compound & symmetry & case & method & remark & electron affinity (EA) [eV] & measured \\
\hline
SnSiC$_{2}$(10$\bar{1}$0) surface & P6$_{3}$mc, No. 186 & 11.6 Å film & GGA-PBE & - & 4.94 & - \\
corundum-type gallia(10$\bar{1}$1) surface & - & 8.3 Å film & HSE06@PBE & - & 5.07 & Ga2O3 (C2/m): electron affinity 4 eV \\
cesium hexaiodostannate(IV) & Fm$\bar{3}$m, No. 225 & (111) facet, 7.0 Å film & PBE0@PBE & - & 4.66 & - \\
Ga$_{4}$Te$_{2}$SeS & Cm, No. 8 & 2D form, 2 layers & HSE06@PBE & doubtful & 3.89 & - \\
W$_{3}$Te$_{5}$Se & - & 2D form & r²SCAN & doubtful & 3.59 & - \\
rutile germanium oxide(100) surface & P4$_{2}$/mnm, No. 136 & 4.4 Å film & GGA-PBE & - & 6.18 & - \\
In$_{2}$SeS & R3m, No. 160 & 2D form, 2 layers & PBE+D3(BJ) & doubtful & 4.48 & - \\
Al2PSb & R3m & (11-20) surface, 8.3 Å film & LDA & - & 4.35 & - \\
rock-salt SnSe & Fm-3m & (110) surface, 4.2 Å film & GGA-PBE & - & 3.49 & SnSe (orthorhombic (GeS-type, Pnma)): electron affinity 4.03 eV ((100) face, photoemission plus optical absorption) \\
Li2Sr2CTe & Pmn21 & (100) surface, 8.2 Å film & GGA-PBEsol & - & 2.24 & - \\
rock-salt lead sulphide(001) surface & - & 6.0 Å film & PBE0@PBE & - & 2.37 & PbS (Fm-3m): electron affinity 4.6 eV (300 K) \\
monoclinic Ba$_{2}$BiTaO$_{6}$(010) surface & - & 12.2 Å film & r²SCAN & - & 2.40 & - \\
alpha-germanium monoselenide & - & 2D form, 1 layer & LDA & - & 3.66 & GeSe (Pnma): electron affinity 4.27 eV (ionisation energy less the band gap) \\
CuPt-ordered InAlP2 & R3m & (11-20) surface, 8.0 Å film & PBE0@PBE & - & 3.54 & - \\
SnGeSb$_{2}$Te$_{5}$(010) surface & Cm, No. 8 & 12.4 Å film & HSE & - & 3.93 & - \\
W$_{2}$MoS$_{3}$Se$_{3}$ & - & phosphorus replacing selenium (site 3 of 3) in a sheet, 11.1% P & HSE & - & 5.29 & - \\
thortveitite-type cadmium pyroarsenate(110) surface & - & 16.7 Å film & HSE06@PBE & - & 5.20 & - \\
silver tetrathiophosphate(100) surface & Pmn2$_{1}$, No. 31 & 15.1 Å film & LAK & - & 3.59 & - \\
ZnTiSb2 & R3m & sheet, 4 layers & optB88-vdW & doubtful & 4.50 & - \\
cadmium mercury selenide (CdHgSe$_{2}$) & P3m1, No. 156 & (11$\bar{2}$0) facet, 8.7 Å film & GGA-PBE & - & 4.46 & - \\
Sn$_{3}$SSe$_{5}$ & - & 2D form & HSE06@PBE & doubtful & 5.05 & - \\
GaAlNP(11$\bar{2}$0) surface & P3m1, No. 156 & 7.0 Å film & LAK & - & 3.94 & - \\
hexagonal cadmium telluride(10$\bar{1}$0) surface & - & 12.1 Å film & AM05 & - & 3.99 & CdTe (cubic, F-43m): electron affinity 4.28 eV \\
SrGaSiH(11$\bar{2}$0) surface & P3m1, No. 156 & 6.3 Å film & HSE06@PBE & - & 3.72 & - \\